Within DFT (r2SCAN), tetragonal ordered Ta0.5Nb0.5C in No. 115 is found to have an intrinsic resistivity at 300 K of 17.6 micro-ohm cm.

rock salt barium monotelluride in No. 225 (at 1 GPa) was studied in DFT (PBEsol), where its volume per atom equals 40.7 Å³/atom. In the lab, BaTe (Fm-3m) at ambient pressure shows a volume of 42.62 Å³/atom (diffraction).